Computed values

With r2SCAN+D3(BJ), we obtain for OsHBr6 in C2/m (at 8 GPa) a unit-cell edge length a of 5.929 angstrom, a cell parameter along the b axis of 10.21 angstrom, a c of 5.946 angstrom, a mass density of 6.643 g/cm^3, an average nearest-neighbour interatomic distance of 2.129 angstrom and a shortest Os–neighbor distance in the first coordination shell of 2.405 angstrom. Calculations on NiCN2 in R-3m (ε_biax = -1.5% in the (0001) plane) with HSE yield a unit-cell edge length a of 3.125 angstrom, a c of 13.93 angstrom, a mass density of 4.175 g/cm^3, an average nearest-neighbour interatomic distance of 1.443 angstrom, a shortest Ni–neighbor distance in the first coordination shell of 2.114 angstrom and a d_max from Ni to its first coordination shell of 2.114 angstrom. Calculations on LiLa2CuO2Se2 in P-4m2 with r²SCAN yield a unit-cell edge length a of 4.076 angstrom, a c of 8.873 angstrom, a mass density of 6.062 g/cm^3 and an average nearest-neighbour interatomic distance of 2.445 angstrom. With HSE, we obtain for Be2Sn2PAs3 in C2 (ε_biax = -1.5% in the (001) plane) a unit-cell edge length a of 12.26 angstrom, a cell parameter along the b axis of 5.466 angstrom, a c of 5.589 angstrom, a mass density of 5.044 g/cm^3, an average nearest-neighbour interatomic distance of 2.287 angstrom and a shortest Be–neighbor distance in the first coordination shell of 2.163 angstrom. With HSE, we obtain for K2PbGeBr6 in R3 a unit-cell edge length a of 7.845 angstrom, a c of 21.15 angstrom, a mass density of 3.701 g/cm^3, an average nearest-neighbour interatomic distance of 2.850 angstrom, a shortest Pb–neighbor distance in the first coordination shell of 2.847 angstrom and a d_max from Pb to its first coordination shell of 3.317 angstrom. Calculations on Ga2AlAsSb2 in I-4m2 with GGA-PBEsol yield a unit-cell edge length a of 5.332 angstrom, a c of 9.002 angstrom, a mass density of 6.293 g/cm^3, an average nearest-neighbour interatomic distance of 2.744 angstrom, a shortest Ga–neighbor distance in the first coordination shell of 2.733 angstrom and a d_max from Ga to its first coordination shell of 2.854 angstrom. With r²SCAN, we obtain for TiSe2 in Pbcn a unit-cell edge length a of 5.727 angstrom, a cell parameter along the b axis of 7.382 angstrom, a c of 6.275 angstrom, a mass density of 5.153 g/cm^3, an average nearest-neighbour interatomic distance of 2.465 angstrom and a shortest Ti–neighbor distance in the first coordination shell of 2.465 angstrom. As measured, TiSe2 (hexagonal, P-3m1) has a density of 5.26 g/cm³. With HSE, we obtain for K2Mg2Si2O7 in P-31m a unit-cell edge length a of 5.091 angstrom, a c of 6.588 angstrom, a mass density of 3.312 g/cm^3 and an average nearest-neighbour interatomic distance of 1.881 angstrom. Calculations on RuPt2Al4 in R-3m (uniaxial strain ε = +2% along [0001]) with r²SCAN yield a unit-cell edge length a of 4.191 angstrom, a c of 21.01 angstrom, a mass density of 9.339 g/cm^3, an average nearest-neighbour interatomic distance of 2.559 angstrom, a shortest Ru–neighbor distance in the first coordination shell of 2.587 angstrom and a d_max from Ru to its first coordination shell of 2.990 angstrom. Calculations on Sc2InAlN4 in Cm with r²SCAN yield a unit-cell edge length a of 10.45 angstrom, a cell parameter along the b axis of 3.146 angstrom, a c of 5.430 angstrom, a mass density of 5.429 g/cm^3, an average nearest-neighbour interatomic distance of 2.162 angstrom and a β (conventional cell) of 99.58 deg. Calculations on η-AuSn4 in Ccce (ε_biax = -0.8% in the (001) plane) with r²SCAN yield a unit-cell edge length a of 6.438 angstrom, a cell parameter along the b axis of 11.94 angstrom, a c of 6.574 angstrom, a mass density of 8.834 g/cm^3, an average nearest-neighbour interatomic distance of 2.883 angstrom and a shortest Au–neighbor distance in the first coordination shell of 2.883 angstrom. In the lab, AuSn4 (Ccce) shows a = 6.516 Å (298 K, Bond X-ray diffractometry, on the paper's own axes). In the lab, unstrained AuSn4 (η, PtSn4 type, Aea2) shows a density of 9.2 g/cm³. With r²SCAN, we obtain for TiNiAgAl in F-43m (at 8 GPa) a unit-cell edge length a of 6.042 angstrom, a mass density of 7.271 g/cm^3, an average nearest-neighbour interatomic distance of 2.616 angstrom and an average of the 8 shortest interatomic distances from the Ag site of 2.616 angstrom. Calculations on Cs4TlBr5 in I4 with r²SCAN yield a unit-cell edge length a of 11.34 angstrom, a c of 7.253 angstrom, a mass density of 4.042 g/cm^3, an average nearest-neighbour interatomic distance of 3.434 angstrom, a shortest Cs–neighbor distance in the first coordination shell of 3.583 angstrom and a d_max from Cs to its first coordination shell of 3.722 angstrom. With HSE, we obtain for Cd3ZnS4 in Pmm2 a unit-cell edge length a of 4.064 angstrom, a cell parameter along the b axis of 8.166 angstrom, a c of 5.782 angstrom, a mass density of 4.594 g/cm^3, an average nearest-neighbour interatomic distance of 2.451 angstrom and an average nearest-neighbor distance around S (CN = 4) of 2.500 angstrom. Calculations on tetragonal rutile SnO2 (at 15 GPa) with GGA-PBEsol yield a unit-cell edge length a of 4.643 angstrom, a c of 3.178 angstrom, a mass density of 7.307 g/cm^3, an average nearest-neighbour interatomic distance of 2.006 angstrom, a shortest Sn–neighbor distance in the first coordination shell of 2.006 angstrom and a d_max from Sn to its first coordination shell of 2.039 angstrom. Measurements on SnO2 (P42/mnm) at ambient pressure find a = 4.74 Å and a density of 7 g/cm³ (288 to 298 K). With r²SCAN, we obtain for AuPd2Zn in P4/mmm (remark: doubtful: two programs disagree under PBEsol) a unit-cell edge length a of 4.110 angstrom and a c of 3.609 angstrom.